Formula, Symmetry, Theory, Volume [Å³ per atom], measured
RhAsSe, Pca21, r2SCAN meta-GGA, 17.7, -
K5Na3Cl8, R-3m, r2SCAN+rVV10, 27.0, -
NaCd2AlSe4, I-42m, r2SCAN+rVV10, 27.2, -
Ni4GaP, Pmc21, r2SCAN meta-GGA, 11.4, -
PtIn3Ga, C2/m, r2SCAN meta-GGA, 22.6, -
V2Co3Zn2, R-3m, r2SCAN meta-GGA, 12.5, -
phosphophyllite (Zn2Fe(PO4)2·4H2O), -, r2SCAN+U, 9.5, -
CrSbSe, P21/c, r2SCAN meta-GGA, 22.5, -
C2H2AgN3, P-1, r2SCAN+rVV10, 11.5, "volume = 12.23 Å³/atom (293 K, diffraction)"
Zr6NbAu5, Cmmm, r2SCAN meta-GGA, 19.9, -
CrAl3, Pm-3m, r2SCAN meta-GGA, 14.8, -
MgRh2Al, Fm-3m, r2SCAN meta-GGA, 13.8, -